Simulation summary

| Formula | Space group | Functional | Result | lab value |
|---|---|---|---|---|
| α-Cd3P2 | P42/nmc | DFT-PBEsol | unit-cell edge length a 8.701 angstrom; unit-cell parameter c 12.221 angstrom | a = 8.746, c = 12.28 Å (tetragonal) |
| HoRh2 | Fd-3m | SCAN | unit-cell edge length a 7.420 angstrom | a = 7.426 Å (C15 Cu2Mg type) |
| titanium aluminum carbide 312 MAX phase | - | revTPSS | unit-cell edge length a 3.063 angstrom; unit-cell parameter c 18.568 angstrom | a = 3.07, c = 18.57 Å (MAX phase) |
| MgCu2 | Fd-3m | r2SCAN+D3 | unit-cell edge length a 6.900 angstrom | a = 7.05 Å (cubic Laves, MgCu2 type) |
| CsCl-type TmZn | - | optB86b-vdW | unit-cell edge length a 3.483 angstrom | a = 3.514 Å (diffraction) |
| NiB | Cmcm | BLYP | unit-cell edge length a 3.050 angstrom; b 7.386 angstrom; unit-cell parameter c 3.003 angstrom | a = 2.93 Å (oC8, on the paper's own axes) |
| Ba-Sn compound BaSn₅ | No. 191 | revPBE | unit-cell edge length a 5.482 angstrom; unit-cell parameter c 7.303 angstrom | a = 5.368, c = 7.097 Å (hexagonal, AlB2-derived variant, 300 K, powder x-ray diffraction with Si internal standard) |
| Zr-Ir-Sn compound ZrIrSn | No. 190 | optB88-vdW | unit-cell edge length a 7.387 angstrom; unit-cell parameter c 7.403 angstrom | a = 7.321, c = 7.322 Å (single crystal, single-crystal X-ray diffraction) |
| spinel manganese ferrite | - | vdW-DF3-opt2 | unit-cell edge length a 8.369 angstrom | a = 8.507 Å (partly inverse spinel, inversion parameter 0.10) |
| barium zirconium sulfide (Ba₂ZrS₄) | No. 139 | SCAN | unit-cell edge length a 4.978 angstrom; unit-cell parameter c 15.804 angstrom | a = 4.854, c = 15.911 Å (single crystal, 100 K, single-crystal X-ray diffraction) |
| La₄FeSb₂Se₁₀ | No. 57 | PBE+U | unit-cell edge length a 15.720 angstrom; b 8.010 angstrom; unit-cell parameter c 13.992 angstrom | a = 15.596, b = 7.869, c = 13.96 Å (293 K, diffraction, on the paper's own axes) |
| Ta₂AlC MAX phase | - | rVV10 | unit-cell edge length a 3.107 angstrom; unit-cell parameter c 14.007 angstrom | a = 3.08 Å (powder, X-ray diffraction) |